DFT results

At the RPBE level, LaAu [Pnma] shows a lattice constant a of 7.724 Å, a lattice constant b of 4.959 Å and a lattice constant c of 6.023 Å. Measurements on it find a = 7.605 Å (single crystal, 295 K, single-crystal X-ray diffraction, on the paper's own axes).
According to revPBE+D3, Hf2SnC MAX phase [P63/mmc] has a lattice constant a of 3.291 Å and a lattice constant c of 14.420 Å. In experiments on it, a = 3.32, c = 14.39 Å (211 MAX phase).
At the BLYP level, tetragonal EuVO4 [I4_1/amd] shows a lattice constant a of 7.411 Å and a lattice constant c of 6.488 Å. As measured, it has a = 7.236, c = 6.366 Å (powder XRD at ambient conditions).
According to MS2, LaVI5O16 [P2_1/c] has a lattice constant a of 7.460 Å, a lattice constant b of 18.042 Å, a lattice constant c of 12.647 Å and a cell angle β of 124.08 degrees.